First-principles data

Crystal & Symmetry & Case & Theory & Remark & Result & expt. \\
\hline
CsYHgSe$_3$ & Cmcm & - & revPBE+D3 & - & lattice parameter a 4.199 Å; b lattice parameter 15.973 Å; c-axis lattice parameter 10.966 Å & a = 4.223, b = 15.839, c = 10.997 Å (153 K, diffraction, on the paper's own axes) \\
fluorite CdF$_2$ & Fm$\bar{3}$m & - & HSEsol & - & c$_{33}$ 198 GPa; c$_{44}$ 23.9 GPa; c$_{66}$ 23.9 GPa & C44 22 GPa (fluorite, single crystal, 295 K) \\
DyFeO$_3$ orthoferrite & - & - & RPBE & - & static k value 55 & static permittivity 24.2 (along b, 2 K, LCR meter at 27 kHz) \\
Ba$_4$Ge$_3$S$_9$Cl$_2$ & P6$_3$ & at the r2SCAN+rVV10 geometry & G0W0 from r2SCAN, plus r2SCAN's shift by spin-orbit coupling & - & calculated minimum direct energy gap 4.51 eV & band gap 2.91 eV (hexagonal) \\
cubic perovskite TlMnCl$_3$ & - & - & PBE+U & - & lattice parameter a 5.105 Å & a = 5.004 Å (G0, cubic perovskite, 300 K) \\
Ba$_4$B$_{11}$O$_{20}$F & Cmc2$_1$ & - & BLYP & - & calculated energy gap 4.8 eV & - \\
Lu$_5$Sn$_3$ & P6$_3$/mcm & - & optB88-vdW & - & ΔE$_f$ -0.7 eV/atom & - \\
Hg$_3$AsS$_4$Cl & P6$_3$mc & - & HSE06, corrected for spin-orbit coupling & - & ΔE$_f$ -0.3 eV/atom & - \\
cubic SiP$_2$O$_7$ & Pa$\bar{3}$ & - & r2SCAN+rVV10 & - & crystal cohesive energy 5.70 eV/atom & - \\
RbBiGeS$_4$ & P2$_1$/c & - & r2SCAN+D3 & - & mean atomic volume 27 Å³ per atom & volume 27.41 Å³/atom (153 K, diffraction) \\
Zn$_2$MoO$_4$(TeO$_3$) & P2$_1$ & - & SCAN & - & mean atomic volume 14 Å³ per atom & volume 14.14 Å³/atom (293 K, diffraction) \\
ferroelectric LiNbO3 & R3c & - & HSEsol & - & lattice parameter a 5.095 Å; c-axis lattice parameter 13.721 Å & a = 5.138, c = 13.848 Å (rhombohedral perovskite) \\
C15 LuRh$_2$ & Fd$\bar{3}$m & - & MS2 & - & lattice parameter a 7.389 Å & a = 7.422 Å (diffraction) \\
Ni$_4$B$_3$ & Pnma & - & B3LYP & - & lattice parameter a 12.027 Å; b lattice parameter 2.982 Å; c-axis lattice parameter 6.606 Å & a = 11.954, b = 2.982, c = 6.568 Å (diffraction, on the paper's own axes) \\
Cs & Im-3m & - & r2SCAN & - & mean atomic volume 124 Å³ per atom & volume 110.45 Å³/atom (5 K, diffraction) \\
joegoldsteinite (MnCr$_2$S$_4$) & - & - & HSEsol & - & total magnetic moment per atom 1.6 μB per atom & saturation moment per atom 0.171 μB (spinel, canted Yafet-Kittel spin structure) \\
YAl$_2$ & Fd$\bar{3}$m & - & HSE06 & - & lattice parameter a 7.860 Å & a = 7.853 Å (C15) \\
scheelite LiYF$_4$ & - & - & r2SCAN & - & c$_{33}$ 171 GPa; c$_{44}$ 40.6 GPa; c$_{66}$ 23.3 GPa & C33 156 GPa (ultrasonic), C44 40.9 GPa (single crystal), C66 17.7 GPa (ultrasonic) \\
Nb$_2$CAs MAX phase & P6$_3$/mmc & - & r2SCAN+rVV10 & - & lattice parameter a 3.334 Å; c-axis lattice parameter 11.866 Å & a = 3.324 Å (powder, X-ray diffraction) \\
UAs$_2$ & P4/nmm & - & HSE06 & in its own antiferromagnetic order & total magnetic moment per atom 0.0 μB per atom & - \\
CaB$_6$ & Pm$\bar{3}$m & - & revPBE & - & c$_{33}$ 419 GPa; c$_{44}$ 40.2 GPa; c$_{66}$ 40.2 GPa & - \\
CrF2 & P21/c & - & vdW-DF2 & in its own antiferromagnetic order & total magnetic moment per atom 0.0 μB per atom & - \\
α-Mn$_2$SiO$_4$ & - & - & vdW-DF2 & - & bulk elastic modulus 109 GPa & bulk modulus 129 GPa \\
NbNi3 & Pmmn & - & PBEsol & - & mean atomic volume 12 Å³ per atom & volume 12.32 Å³/atom (diffraction) \\
γ-CuCl & - & - & r2SCAN0 & - & calculated minimum direct energy gap 3.35 eV & band gap 3.4 eV (sphalerite, 4.2 K, direct) \\
AlB2-type CrB2 & P6/mmm & - & PBE+D3 & - & mean atomic volume 7 Å³ per atom & volume 7.82 Å³/atom (diffraction) \\
Bi12SiO20 & I23 & - & BEEF-vdW & - & mean atomic volume 17 Å³ per atom & volume 15.63 Å³/atom (diffraction) \\
h-YMnO$_3$ & P6$_3$cm & - & HSEsol & - & total magnetic moment per atom 0.3 μB per atom & YMnO3 (hexagonal, P63cm): saturation moment per atom 0.04 μB (in a saturating field, average per Mn over oxygen-deficient strained film on Al2O3 with coexisting ferromagnetic and antiferromagnetic regions, SQUID magnetometry) \\
sinoite (Si$_2$ON$_2$) & - & - & vdW-DF2 & - & bulk elastic modulus 128 GPa & - \\
Ti$_2$InC MAX phase & - & - & r2SCAN+D4 & - & bulk elastic modulus 141 GPa & bulk modulus 148 GPa (211 MAX phase, hexagonal, powder, 300 K, high-pressure synchrotron XRD in DAC) \\
tetragonal BaTiO$_3$ & P4mm & single point on the r2SCAN geometry & r2SCANh & - & calculated minimum direct energy gap 3.52 eV & smallest direct gap 3.05 eV (tetragonal, single crystal, 298 K, from k^2 extrapolation, optical absorption edge) \\
m-Li$_2$ZrO$_3$ & - & - & PBE+D3 & - & ΔE$_f$ -2.8 eV/atom & formation enthalpy -1777 kJ/mol (298.15 K, isoperibol solution calorimetry) \\